When the TiHfGeSi3(100) surface (C2, No. 5) (6.5 Å film) is calculated with DFT (PBEsol), the surface energy is 1.91 J/m2.

We ran DFT (r2SCAN) on the vacancy-ordered double perovskite caesium hafnium chloride(111) surface (11.9 Å film) and found that its ionization potential is 7.18 eV.

We ran DFT (PBE) on a neutral vacancy on the Pb sublattice (V_{Pb}) (6-fold site) in Ti2ZrPb3O9 (Pm, No. 6) (30-atom cell, from the pure elements) and found that its formation energy is 3.83 eV.

We ran PBE+D3(BJ) on a neutral vacancy on the Ti sublattice (V_{Ti}) in Pt3Ti2Se10 (P-3m1, No. 164) (45-atom cell) and found that its mean outward shift of the defect site's first shell of neighbours is -0.047 Å and its largest shift of a host atom is 0.232 Å.

We ran DFT (PBE) on Pb3GeSi3C5 (P3m1, No. 156) and found that its lattice constant a is 3.562 Å and its lattice constant c is 17.84 Å.

When the (11-20) surface of LiCuCl2 (P3m1) (5.8 Å film) is calculated with PET-OMAD-S (machine-learned potential), the surface energy is 0.12 J/m2.

When Nb2CSn MAX phase (P63/mmc) is calculated with DFT (PBE), the density of states within about 0.4 eV of the Fermi level is 0.476 states/eV per atom.

We ran DFT (PBE) on the ordered NiGe0.5Si0.5(100) surface (P21, No. 4) (4.6 Å film) and found that its density of states within about 0.2 eV of the Fermi level is 0.412 states/eV per atom.

We ran SCAN on Ga4Sc12CN15 (R3m, No. 160) and found that its largest spin moment on one atom is 0.301 μB.

When Si2GeC (P-4m2, No. 115) is calculated with DFT (r2SCAN), the density of states within about 0.4 eV of the Fermi level is 0.118 states/eV per atom.

When the (100) surface of ScVSn2 (Pmn21) (6.4 Å film) is calculated with DFT (PBEsol), the density of states within about 0.2 eV of the Fermi level is 0.712 states/eV per atom.

We ran DFT (PBEsol) on the (100) surface plane of zinc metasilicate (ZnSiO3) (C2/m, No. 12) (11.8 Å film) and found that its surface energy is 1.73 J/m2.

When a sheet of C (Fmmm) (4 layers) is calculated with SevenNet-l3i5 (machine-learned potential) (remark: doubtful: it includes the strain energy of another functional's geometry), the cleavage energy is -0.11 J/m2.

We ran DFT (LDA) on the (001) surface of CoWP (Pnma) (13.4 Å film) (remark: doubtful: it includes the strain energy of another functional's geometry) and found that its surface energy is 2.97 J/m2.

When cesium monoxide (Cs2O) (R-3m, No. 166) is calculated with DFT (PBE), the formation energy is -1.00 eV/atom. Experiment gives Cs2O (R-3m) a formation enthalpy of -346 kJ/mol (hexagonal, 298 K).

When Zr substituting for Hf (next to 2 C and 4 N) in Hf3C2N (I4/mmm) (1 in 15) is calculated with DFT (PBEsol), the substitution energy is 0.07 eV.

When Ca2ZnN2 (I4/mmm) is calculated with MACE-MPA-0 (machine-learned potential), the volume is 16.3 Å³/atom. Experiment gives it a volume of 16.26 Å³/atom (diffraction).

When MnBa2O3 (C2/c, No. 15) is calculated with DFT (PBE) (remark: not the ground state), the lowest optical phonon at the zone centre (negative if imaginary) is 50.92 cm⁻¹.

When a two-dimensional (2D) nanosheet of HfTeS2 (P21/m, No. 11) (1 layer) is calculated with DFT (PBE), the work function is 4.72 eV.

When a film, in (10-10) orientation, of CrPdSb2 (about 7 Å thick, with P for the outermost Sb) is calculated with AM05, the density of states within about 0.2 eV of the Fermi level is 0.639 states/eV per atom, the spin polarisation near the Fermi level is 17.15 % and the largest spin moment on one atom is 2.954 μB.

We ran PBE+D3 on a neutral vacancy on the Se sublattice (V_{Se}) (next to 1 Bi and 5 Sb) in a sheet of BiSb3Se2Te4 (20-atom cell) and found that its electron affinity is 4.07 eV.

We ran DFT (LDA) on the CsCl-type cobalt monoaluminide(110) surface (6.0 Å film) and found that its work function is 4.98 eV.

When a substitutional Sb impurity at the Te site (Sb_{Te}) in a sheet of molybdenum(IV) telluride (MoTe2) (4.17% Sb) is calculated with DFT (PBEsol), the height between the outermost atoms is 3.784 Å, the mean distance from the doped site to its 3 nearest neighbours is 2.764 Å and the change in area per atom is -0.674 %.

We ran DFT (PBEsol) on alpha-quartz silicon(IV) oxide (P3221, No. 154) and found that its lattice constant a is 4.948 Å and its lattice constant c is 5.441 Å. As measured, it has a = 4.91, c = 5.371 Å (α-quartz, natural mineral, XRD Rietveld).